[PBEsol] tetragonal Mn2Ni3Au3 in P-4m2: mean atomic volume = 13.6 Å3/atom
[GFN1-xTB (tight binding)] rhombohedral ordered AlP0.5As0.5 in R3m, +0.75% strain applied along the [11-20] axis: lowest zone-center optical phonon frequency (negative if imaginary) = 66.17 cm^-1
[PBEsol] hexagonal CaZn5 in P6/mmm, constrained to the CaPt5 lattice: near-Fermi-level density of states (DOS, window half-width ≈ 0.2 eV) = 0.395 states/eV per atom
[PBE] ε-FeSi in P2_13, under an applied pressure of 2 GPa (remark: without LO-TO splitting): highest Γ-point phonon frequency = 472 cm^-1; vs experimental value: FeSi (cubic B20, P213) at ambient pressure: highest zone-centre phonon = 454 cm⁻¹ (single crystal, 4 K, far-infrared reflectivity)
[r2SCAN] Ge4ScBi3Te10 in Pm, -0.75% biaxial strain in the (001) plane: a = 9.612 Å, cell parameter along the b axis = 5.981 Å, c = 10.13 Å, calculated density = 6.391 g/cc, average nearest-neighbor distance = 2.833 Å, shortest Bi–neighbor distance in the first coordination shell = 2.906 Å
[r2SCAN] rhombohedral ordered In0.5Ga0.5P0.5Sb0.5 in R3m: near-Fermi-level density of states (DOS, window half-width ≈ 0.2 eV) = 0.123 states/eV per atom
[PBE] orthorhombic RuNbO4 in Cmmm: a = 6.695 Å, cell parameter along the b axis = 6.733 Å, c = 3.045 Å, calculated density = 6.241 g/cc, average nearest-neighbor distance = 2.013 Å, shortest O–neighbor distance in the first coordination shell = 2.006 Å
[PBEsol] Hf2Nb2VC5 in R3m, at 4.5 GPa: near-Fermi-level density of states (DOS, window half-width ≈ 0.2 eV) = 0.339 states/eV per atom